Calculated properties

At the r2SCAN level, tetragonal lead(II) titanate (-2.4% [100] uniaxial strain) (remark: doubtful: two programs disagree under PBEsol) shows a lattice constant c of 4.546 Å. As measured, unstrained PbTiO3 (P4mm) has a = 3.904, c = 4.157 Å (295 K, experimental ambient value quoted from Joseph et al.).

At the r2SCAN level, ZrAl3-type Pd3In [I4/mmm] (+2% uniaxial strain along [001]) shows a lowest optical phonon frequency at Γ (imaginary shown as negative) of 95.67 1/cm.

According to GW (G₀W₀@r2SCAN), BiAuRbCs [Ama2] has a calculated Eg^dir of 1.620 eV.

At the HSE06 level, Ga7N3Sb2As2 [P1] shows an average distance from Sb to its 4 nearest neighbors of 2.585 Å.

At the PET-MAD-S 1.6 (machine-learned potential) level, Cu8Ir [I4/mmm] (-1.5% [110] uniaxial strain) shows an average volume per atom of 11.8 Å3/atom.

At the r2SCAN level, V2Nb3Ge [Cmmm] shows a formation energy of -0.15 eV atom⁻¹.

At the PET-MAD-S 1.6 (machine-learned potential) level, SrPtH2 [R-3m] shows a C44 of 24.32 GPa, a Poisson's ratio (Hill) of 0.260, a longitudinal wave velocity of the polycrystalline aggregate of 3.428 km/s, a transverse elastic wave velocity in the polycrystal of 1.953 km/s and a Debye temperature ΘD from the average sound velocity of 255.1 K.

According to r2SCAN+D3(BJ)-ATM, Zn2TiSi [P4/mmm] has a mean density of states in a window of roughly ±0.2 eV centred on EF of 0.272 states/eV per atom, an average Fermi velocity of 6.673 10⁵ m/s, a direction-averaged Drude plasma frequency of 5.218 eV, a Drude ħω_p (ab-plane component) of 5.556 eV, an unscreened plasma frequency along c of 4.465 eV and a direction-averaged resistivity scaling figure of merit (ρ0λ) of 14.70 10⁻¹⁶ Ω m².

At the HISS level, Zn2Sn2As3Sb [C2] shows a calculated electronic band gap of 0.86 eV.

At the PBEsol level, NbTlO4 [Pnc2] (remark: without LO-TO splitting) shows a maximum zone-center phonon frequency (no LO-TO splitting) of 807 1/cm.

At the r2SCAN+D3(BJ) level, CdI2-type SiS2 [P-3m1] (remark: without LO-TO splitting) shows a maximum zone-center phonon frequency (no LO-TO splitting) of 579 1/cm. In experiments on SiS2 (bulk chain structure of edge-sharing tetrahedra, Ibam), the highest zone-centre phonon is 630 cm⁻¹ (Raman).

According to HSE06, Bi2Ti4O11 [C2/m] (-2% biaxial strain in the (001) plane) has a lowest optical phonon frequency at Γ (imaginary shown as negative) of -49.95 1/cm.

At the SG4 level, BaAsF [Cmcm] (under biaxial strain of +2% in the (001) plane) shows an average volume per atom of 23.9 Å3/atom.

At the HISS+SOC level, Sc2BiSbO8 [Immm] shows a calculated electronic band gap of 3.48 eV.

At the MVS level, Ca2Cu4Te3Se [Cm] shows an electron effective mass of 0.33 mₑ.

According to HSE06, kesterite CZGeS (+3% biaxial strain in (100), no Poisson relaxation) has a calculated electronic band gap of 1.79 eV. Experiment gives unstrained Cu2ZnGeS4 (I-4) a band gap of 2.11 eV (10 K, optical transmission).